Calculated properties

- Pb<sub>2</sub>Pt<sub>2</sub>SSe<sub>3</sub> (P4mm, No. 99): PET-OMAD-S (machine-learned potential) (remark: without LO-TO splitting) highest-frequency Γ mode without LO–TO splitting 317 1/cm
- Nb<sub>4</sub>Se<sub>3</sub>S<sub>5</sub> (P3m1, No. 156): rev-vdW-DF2 calculated band gap 0.00 eV
- BaBiAsO<sub>6</sub> (P312, No. 149): r²SCAN (remark: doubtful) directionally averaged hole effective mass (harmonic mean) 5.601 m₀
- C<sub>10</sub>H<sub>10</sub>Cl<sub>4</sub>N<sub>2</sub>Zn (P2<sub>1</sub>/c, No. 14): r2SCAN+D3(BJ) electron band mass 4.30 m₀
- CaK<sub>2</sub>I<sub>4</sub> (C2/m, No. 12): HSE06 (remark: doubtful) electron band mass 0.64 m₀
- MnAl<sub>2</sub>TiO<sub>6</sub> (R3, No. 146), -1% biaxial strain in the (0001) plane: PBEsol (remark: not the ground state) largest atomic spin magnetic moment 4.002 μB, strain-induced change in total energy 2.786 meV atom⁻¹, ⟨σ<sub>∥</sub>⟩ (tension positive) -4.791 GPa
- InBiSe<sub>2</sub> (P4/mmm, No. 123): LDA (remark: doubtful: it includes the strain energy of another functional's geometry) formation energy -0.31 eV atom⁻¹
- Y<sub>3</sub>ScIn<sub>4</sub>O<sub>12</sub> (Pm, No. 6): r2SCAN+D3(BJ) electron band mass 0.41 m₀
- BeO (Fm-3m): HSE06@PBE calculated min. direct gap 10.66 eV [experiment: BeO (P63mc): band gap 10.6 eV]
- B2 YZn: PBEsol average volume per atom 21.8 Å³/atom [experiment: volume 22.90 Å³/atom (diffraction)]
- Mg3Cd2Zn3O8 (Cm): PET-OMat-S (machine-learned potential) average volume per atom 13.4 Å³/atom
- Hf2TiSe6 (R-3): LDA electronic density of states near the Fermi level (within about 0.2 eV) 0.112 states/eV per atom